DFT results

According to r2SCAN meta-GGA, Ni3Sn3Bi in Cm has a density of states within about 0.2 eV of the Fermi level of 0.452 states/eV per atom.

According to WC, an ultrathin sheet of BiSbTa2O4S4 (remark: doubtful) has an ionization potential of 6.15 eV.

According to DFT (PBEsol), ordered W0.125Mo0.875N in P-6m2 (-2% uniaxial strain along [1-100]) (remark: doubtful: the average over energy may be far from the value at the Fermi level itself, and can even change the other way) has a density of states within about 0.4 eV of the Fermi level of 0.389 states/eV per atom.

At the PET-MAD-S 1.6+D3(BJ) (machine-learned potential) level, vacancy-ordered double perovskite dicesium tin hexaiodide (-3% biaxial strain in the (001) plane, other dimensions held) shows a lowest optical phonon at the zone centre (negative if imaginary) of 16.43 cm⁻¹.

According to SevenNet-0 (machine-learned potential), IrCuAl2 intermetallic in P4/mmm has an elastic constant C44 of 39.83 GPa, a Poisson's ratio (Hill average) of 0.446, a longitudinal speed of sound in a polycrystal of 4.755 km/s, a transverse speed of sound in a polycrystal of 1.483 km/s and an elastic Debye temperature of 210.0 K.

At the DFT-LDA level, indium(II) sulfide in P63mc shows a volume of 26.6 Å³ per atom. Experimentally, InS (Pnnm) has a volume of 23.29 Å³/atom (diffraction).

At the LDA+U level, BaPbSn2O6 in I4mm shows a mean electron effective mass of 0.20 electron masses.

According to r2SCAN+rVV10, ordered In0.75Al0.25As in P3m1 has a calculated smallest direct gap of 0.576 eV.

At the DFT (PBE) level, RuPtPdNi in Pmmm shows a density of states within about 0.2 eV of the Fermi level of 1.500 states/eV per atom and a mean Fermi velocity of 3.039 10⁵ m/s.

According to DFT (PBEsol), In2Ga3AlP6 in P3m1 has a mean electron effective mass of 0.17 electron masses.

At the DFT (PBE) level, GeHfO4 in Cmmm shows a formation energy of -2.45 eV per atom.

At the DFT (PBE) level, lanthanum yttrium aluminum oxide (LaYAl2O6) in P4/mmm shows a volume of 10.7 Å³ per atom.

According to SevenNet-l3i5 (machine-learned potential), zirconium(IV) oxide in Pca21 has a volume of 11.8 Å³ per atom. In the lab, it shows a volume of 11.28 Å³/atom (diffraction).

At the r2SCAN+rVV10 level, Fe in Fm-3m (spins alternating (001) planes) shows a volume of 11.2 Å³ per atom. In the lab, Fe (Fm-3m) shows a volume of 11.58 Å³/atom (diffraction).

According to MACE-MPA-0 (machine-learned potential), Ru3Pd3GeSi2 in P-6 has a volume of 14.2 Å³ per atom.

At the PBE+D3(BJ) level, barium dichloride in P-3m1 shows an energy relative to the Pnma structure of 138.8 meV/atom.

At the r2SCAN+rVV10 level, SrAg4CaO4 in C2 (remark: doubtful) shows a hole mass (harmonic mean over directions) of 1.915 m_e.

At the DFT (PBE) level, yttrium orthochromite in R-3c (-1.5% biaxial strain in the (0001) plane) shows a lattice constant a of 5.388 Å, a lattice constant c of 13.01 Å, a density of 5.752 g/cm³, a mean distance to the nearest neighbour of 2.008 Å, a shortest distance from Y to its first shell of neighbours of 2.203 Å and a longest distance from Y to its first shell of neighbours of 2.203 Å. Experimentally, unstrained YCrO3 (perovskite, Pnma) has a density of 5.746 g/cm³ (from unit-cell volume).

At the MACE-MPA-0 (machine-learned potential) level, TaW5Mo2 intermetallic in Pm (+1% biaxial strain in the (010) plane) shows an energy relative to the unstrained cell of 5.067 meV/atom and a mean in-plane stress, positive in tension of 4.895 GPa.

At the DFT (PBE) level, niobium vanadium nitride (Nb2VN3) in Cm shows a volume of 10.2 Å³ per atom.

At the DFT (PBE) level, CoPt3Ge4 in Pm shows a shortest distance from Ge to its first shell of neighbours of 2.419 Å and a longest distance from Ge to its first shell of neighbours of 2.906 Å.

According to DFT (PBE), strontium zirconium manganese oxide (Sr2ZrMnO6) in P4/mmm (remark: not the ground state) has a density of 5.411 g/cm³, a mean distance to the nearest neighbour of 2.117 Å, a lattice constant a of 5.607 Å, a lattice constant c of 4.074 Å and a mean distance from the Mn site to its 6 nearest neighbours of 1.939 Å.

At the DFT (PBEsol) level, Heusler Ru2MnSi (-1.5% biaxial strain in the (001) plane) shows a net magnetic moment of 0.75 μB per atom.

According to DFT (PBEsol), hafnium zirconium titanium sulfide (Hf2ZrTiS8) in Pmm2 (at 4.5 GPa) has a hole mass (harmonic mean over directions) of 0.309 m_e.